Computed values

As measured, KS (P-62m) has a density of 1.973 g/cm³ and a = 8.49, c = 5.84 Å (X-ray rotation and powder photographs).
Task: estimate the DFT-PBE result for KS in P-62m.
Answer: calculated density 1.876 g/cm^3, avg. NN distance r_NN 2.675 Å, length of lattice vector a 8.585 Å, lattice parameter c 5.921 Å and mean K-site bond distance (CN = 6) 3.254 Å

Q: What does DFT-r2SCAN give for AlGa4InSb6 in P3m1?
A: The calculated density is 5.307 g/cm^3, the avg. NN distance r_NN is 2.678 Å, the length of lattice vector a is 4.377 Å, the lattice parameter c is 21.71 Å and the mean Sb-site bond distance (CN = 4) is 2.692 Å.

Measurements on Cu (Fm-3m) find a density of 8.9 g/cm³ (fcc, 298 K).
Task: estimate the DFT-PBE result for face-centered cubic Cu (remark: doubtful).
Answer: calculated density 8.805 g/cm^3

Task: estimate the PBE+D3(BJ) result for AlLiCl2Br2 in Cm.
Answer: calculated density 3.231 g/cm^3, avg. NN distance r_NN 2.410 Å, length of lattice vector b 3.599 Å, lattice parameter c 6.316 Å, β angle of the conventional unit cell 101.1 deg and mean Li-site bond distance (CN = 5) 2.572 Å